Simulation summary

compound & symmetry & lab value & method & cell volume per atom [Å^3/atom] \\
\hline
C3H2F3N3S & P21/c, no. 14 & volume 12.71 Å³/atom (120 K, diffraction) & r2SCAN+rVV10 & 12.0 \\